HSE06@PBE run on Cd6Te4SSe (Cm) finished: calculated E_gap = 1.32 eV
optB88-vdW run on orthorhombic Pt2Ge3 (Pnma, #62), (001) face, 9.3 Å thin film finished: calculated E_gap = 0.00 eV
HSE06@PBE run on tetragonal ordered Ge0.5Si0.5C (I-42d, #122), (110) face, slab thickness 11.1 Å, H-passivated finished: calculated E_gap = 2.95 eV
GGA-PBEsol run on tetragonal ordered Sc0.6In0.4N (I4/mmm, #139), (110) face, 9.1 Å thin film finished: calculated E_gap = 0.80 eV
r²SCAN run on triclinic LiZnPTeSe3 (P1, #1) finished: calculated E_gap = 1.40 eV
PBE0@PBE run on monoclinic ordered In0.5Al1.5O3 (Cm, #8) finished: calculated E_gap = 5.55 eV
LDA run on 2H-CuInO2 (P63/mmc), (11-20) surface, 6.6 Å film finished: calculated E_gap = 0.28 eV
PBE0@PBE run on Mo4S5SeTe2 (Cm), sheet, 1 layer finished: calculated E_gap = 2.58 eV
PBE0@PBE run on orthorhombic MoO3, two-dimensional structure, 1-layer-thick film finished: calculated E_gap = 4.10 eV [measured: bulk MoO3 (orthorhombic layered, Pnma): band gap 3.0 eV]
HSE run on Bi3SbSeTe5 (Cm), sheet, 1 layer finished: calculated E_gap = 1.32 eV
GGA-PBEsol run on orthorhombic ordered GaP0.5As0.5 (Pmn21, #31) finished: calculated E_gap = 0.84 eV [measured: GaP0.5As0.5 (alloy, F-43m): band gap 2.05 eV]
GGA-PBEsol run on wurtzite GaSb (P63mc) (remark: doubtful: the gap is so narrow that the bands may be crossed or inverted) finished: calculated E_gap = 0.07 eV [measured: GaSb (P63mc): band gap 0.84 eV (nanostructure, monochromated valence EELS onset)]
r²SCAN run on orthorhombic LaTh3Zn2 (Fmm2, #42), (110) face, 4.8 Å thin film finished: calculated E_gap = 0.00 eV
PBE+D3(BJ) run on rhombohedral GaS (R-3m, #166), two-dimensional structure, 3L finished: calculated E_gap = 1.79 eV [measured: GaS (3-layer polytype, R-3m): band gap 2.55 eV (film, room-temperature photoluminescence)]
GGA-PBEsol run on monoclinic ordered Ge0.75Si0.25O2 (P2/m, #10) finished: calculated E_gap = 2.20 eV
r²SCAN run on HfTaNbTiO8 (Cmm2) finished: calculated E_gap = 0.00 eV
PBE0@PBE run on tetragonal Na3PSe4 (P-421c, #114), (001) face, 11.2 Å thin film finished: calculated E_gap = 3.21 eV
LDA run on Al2AsSb (P3m1) finished: calculated E_gap = 0.41 eV
HSE run on monoclinic AuCuO4F2 (C2, #5), two-dimensional structure, 2L finished: calculated E_gap = 2.05 eV
r²SCAN run on alpha-quartz SiO2 (P3221), (0001) surface, 10.9 Å film finished: calculated E_gap = 4.44 eV [measured: bulk SiO2 (hexagonal, P3121): band gap 8.9 eV (direct)]
GGA-PBEsol run on FeCu (P4/mmm), (110) surface, 7.0 Å film finished: calculated E_gap = 0.00 eV
GGA-PBE run on monoclinic Al2GaB3P6 (Cm, #8) finished: calculated E_gap = 0.57 eV
GGA-PBEsol run on rhombohedral Li2Mg4CoAu (R-3m, #166), (11-20) face, 9.0 Å thin film finished: calculated E_gap = 0.00 eV
LAK run on orthorhombic PdPtGeSi (Pmn21, #31) finished: calculated E_gap = 0.00 eV